Q: What does r2SCAN meta-GGA give for PdAu3In3Sn3 (P3m1, trigonal)?
A: The mean atoms-in-molecules (AIM) basin volume for Pd is 20.8 Å3, the mean atoms-in-molecules (AIM) basin volume for Au is 25.1 Å3, the mean atoms-in-molecules (AIM) basin volume for In is 21.3 Å3 and the mean atoms-in-molecules (AIM) basin volume for Sn is 23.1 Å3.

Task: estimate the r2SCAN meta-GGA result for LaMnAs2 (P4/nmm).
Answer: DOS at the Fermi level 0.38 per eV per atom

Q: What does r2SCAN meta-GGA give for Sc2O2S (scandium oxysulfide) (Fddd, orthorhombic)?
A: The mean atomic volume is 13.9 Å³/atom.
As measured, Sc2O2S (P63/mmc) has a volume of 13.43 Å³/atom (diffraction).

Q: What does r2SCAN+rVV10 give for UHIBr (R3m, rhombohedral)?
A: The electron effective mass m* is 1.60 mₑ.

Q: What does r2SCAN+rVV10 give for BaPb4Te5 (Immm)?
A: The mean atoms-in-molecules (AIM) basin volume for Ba is 28.1 Å3, the mean atoms-in-molecules (AIM) basin volume for Pb is 28.4 Å3 and the mean atoms-in-molecules (AIM) basin volume for Te is 43.7 Å3.

Q: What does r2SCAN+U give for CuFe(PO4)2 (P1, triclinic)?
A: The Cu 3d projected DOS at the Fermi level (states/eV per Cu atom) is 0.068, the Fe 3d projected DOS at the Fermi level (states/eV per Fe atom) is 0.10, the P 3p projected DOS at the Fermi level (states/eV per P atom) is 0.003 and the O 2p projected DOS at the Fermi level (states/eV per O atom) is 0.19.

Q: What does r2SCAN meta-GGA give for Hf3O (R-3c, rhombohedral)?
A: The ω_p is 2.17 eV, the rms Fermi velocity ⟨v_F²⟩^(1/2) is 3.58 ×10⁵ m/s, the ρ_0λ product is 38.4 ×10⁻¹⁶ Ω m², the lowest plasma frequency ω_p is 1.79 eV, the Drude plasma energy (maximum over directions) is 2.78 eV and the resistivity–mean free path product along the best axis is 23.3 ×10⁻¹⁶ Ω m².

Task: estimate the r2SCAN shifted to the HSE06 gap result for SrHAsO4 (P2/c, monoclinic).
Answer: n (λ = 589 nm, E at 37° to c) 1.68, n_b(589 nm) 1.72 and 589 nm refractive index along an indicatrix axis inclined at 39° to a 1.77
Measurements on SrHAsO4 (phase not stated) find a refractive index of 1.635 (at 589 nm, least principal value).

Task: estimate the r2SCAN+U result for LaVO3 (P21/c).
Answer: number of 2p electrons per oxygen atom in filled states 4.9 and O 2p-band center vs. VBM (occupied states) -4.26 eV

Task: estimate the r2SCAN+rVV10 shifted to the HSE06 gap result for C16H10O6 (P2_1/c, monoclinic).
Answer: lowest photon energy with direct absorption coefficient α_dir ≥ 1 μm⁻¹ 4.65 eV, calculated optical absorption onset relative to E_g 0.08 eV, lowest photon energy with direct absorption coefficient α_dir ≥ 10 μm⁻¹ 4.71 eV, direct absorption coefficient at 589 nm 0.00 per μm and η_max of an ideal 0.5 μm thick solar cell (direct transitions only) 0.0 %

Task: estimate the r2SCAN meta-GGA result for Zr2Co2Cu (Immm).
Answer: 44 component of the elastic stiffness tensor in Voigt notation 21.1 GPa, 55 component of the elastic stiffness tensor in Voigt notation 47.0 GPa and 66 component of the elastic stiffness tensor in Voigt notation 49.4 GPa

Q: What does r2SCAN+rVV10 give for BaCaPCl (R3m, rhombohedral)?
A: The m_h (∥ ab) is 3.0 mₑ and the hole effective mass along the c axis is 5.8 mₑ.

Task: estimate the r2SCAN meta-GGA result for ZrCuAgZn (F-43m, cubic).
Answer: imaginary part of the interband dielectric function at 0.5 eV 23, imaginary part of the interband dielectric function at 0.75 eV 34, imaginary part of the interband dielectric function at 1 eV 29, imaginary part of the interband dielectric function at 1.25 eV 24, imaginary part of the interband dielectric function at 1.5 eV 19 and imaginary part of the interband dielectric function at 2 eV 12

Task: estimate the r2SCAN meta-GGA result for NH4GaBP2O8(OH) (P2_1/c, monoclinic).
Answer: number of 2p electrons per oxygen atom in filled states 5.0 and O 2p-band center vs. VBM (occupied states) -2.94 eV

Q: What does r2SCAN meta-GGA give for Ni2RuAl3 (P4/mmm, tetragonal)?
A: The DOS at the Fermi level is 0.32 per eV per atom.

Q: What does r2SCAN meta-GGA give for YCu2P2 (P-3m1, trigonal)?
A: The 11 component of the elastic stiffness tensor in Voigt notation is 191 GPa, the 12 component of the elastic stiffness tensor in Voigt notation is 64.9 GPa, the 13 component of the elastic stiffness tensor in Voigt notation is 75.6 GPa, the 33 component of the elastic stiffness tensor in Voigt notation is 181 GPa, the 44 component of the elastic stiffness tensor in Voigt notation is 35.0 GPa and the 14 component of the elastic stiffness tensor in Voigt notation is 11.6 GPa.

Q: What does r2SCAN meta-GGA give for BiGaCr2S6 (P2_1/m, monoclinic)?
A: The number of 3d electrons per chromium atom in filled states is 4.7, the Cr 3d-band center vs. VBM (occupied states) is -2.14 eV, the number of 3p electrons per sulfur atom in filled states is 4.6 and the S 3p-band center vs. VBM (occupied states) is -2.84 eV.

Task: estimate the r2SCAN meta-GGA result for BaMnS2 (Pnma, orthorhombic).
Answer: average spin moment m_s per Mn site including the moments it induces 4.77 μ_B

Task: estimate the r2SCAN meta-GGA result for KNaSnF6 (P312, trigonal).
Answer: mean atoms-in-molecules (AIM) basin volume for K 20.7 Å3, mean atoms-in-molecules (AIM) basin volume for Na 8.3 Å3, mean atoms-in-molecules (AIM) basin volume for Sn 9.3 Å3 and mean atoms-in-molecules (AIM) basin volume for F 18.1 Å3

Q: What does r2SCAN meta-GGA give for Fe2IrSi (P4mm, tetragonal)?
A: The small-sphere absorption in water over the 400–700 nm range is 13 μm²/μm³ and the small-sphere absorption in water over the 700–1350 nm range is 3.6 μm²/μm³.

Q: What does r2SCAN meta-GGA give for CuSeO3 (copper selenite) (P2_1/c, monoclinic)?
A: The shear modulus of elasticity is 26.3 GPa, the elastic modulus (E) is 66.2 GPa, the Poisson ratio (ν) is 0.26, the density is 4.68 g/cc, the bulk modulus B is 44.4 GPa and the elastic anisotropy index Aᵁ is 0.42.

Task: estimate the r2SCAN shifted to the HSE06 gap result for Lu3TaO7 (Cmcm, orthorhombic).
Answer: refractive index extrapolated to infinite wavelength 2.05, ε_inf 4.19, n at 589 nm 2.08, optical anisotropy Δn in the long-wavelength limit 0.034, optical birefringence at 589 nm 0.039 and Abbe number 40

Task: estimate the r2SCAN meta-GGA result for La3Zn (Immm).
Answer: La 5d projected DOS at the Fermi level (states/eV per La atom) 1.04, La 4f projected DOS at the Fermi level (states/eV per La atom) 0.12 and Zn 3d projected DOS at the Fermi level (states/eV per Zn atom) 0.013

Task: estimate the r2SCAN meta-GGA result for Ca2Pt4AgSi3 (P-4m2, tetragonal).
Answer: ω_p 4.71 eV, rms Fermi velocity ⟨v_F²⟩^(1/2) 5.62 ×10⁵ m/s, ρ_0λ product 12.9 ×10⁻¹⁶ Ω m², lowest plasma frequency ω_p 3.87 eV, Drude plasma energy (maximum over directions) 5.09 eV and resistivity–mean free path product along the best axis 10.7 ×10⁻¹⁶ Ω m²